DFT results

## NaInSe2 (R-3m)
r²SCAN+rVV10 results
shear modulus: 29 GPa
Young's modulus: 71 GPa

## V8Cr4Ni3Si (Cmmm)
r2SCAN meta-GGA results
calculated band gap: 0.00 eV

## SnSe7 (P1)
r²SCAN+rVV10 results
calculated band gap: 0.25 eV

## sodium ferrite (P213)
HSE06 hybrid DFT results
net moment: 0.00 μB per atom
expt.: NaFeO2 (R-3m): saturation moment per atom 1.25 μB (in a saturating field, pulsed-field magnetization to 25 T)